Computed values

Ge2Sc2Te5 (P-3m1, no. 164), under biaxial strain of -1.2% in the (0001) plane
functional: rVV10
(0001) out-of-plane strain: 0.894 %

tetragonal Pt2Si, at 10 gigapascals
functional: r2SCAN
atomic volume: 14.9 Å³ per atom
experimental value: Pt2Si (I4/mmm) at ambient pressure: volume = 15.49 Å³/atom (diffraction)

GaFe3P (Pm-3m, no. 221)
functional: PBE
atomic volume: 14.7 Å³ per atom

MgZn7O8 (Pm), -1.5% uniaxial strain along [001], other dimensions held
functional: PBE
hole effective mass m_h* harmonically averaged over directions: 0.567 mₑ
energy relative to the unstrained structure: 1.604 meV atom⁻¹
uniaxial stress (tension positive): -2.835 GPa

NiPO3, sheet
functional: r2SCAN
remark: not the ground state
ionization potential (IP): 7.71 eV

CuPt-ordered AlGaAs2
functional: CHGNet 0.3.0 (machine-learned potential)
lowest optical-branch frequency at the BZ center (negative for an imaginary mode): 31.64 cm⁻¹

CuCo (P-6m2, no. 187), -0.8% [11-20] uniaxial strain
functional: PET-OMat-S (machine-learned potential)
energy relative to the unstrained structure: 0.504 meV atom⁻¹
uniaxial stress (tension positive): -1.750 GPa

Cu5Co3 (P-6m2)
functional: PBEsol
electronic density of states near the Fermi level (within about 0.2 eV): 1.216 states/eV per atom
spin polarization ratio near the Fermi energy: -74.59 %
largest local spin magnetic moment μ_spin: 1.591 μB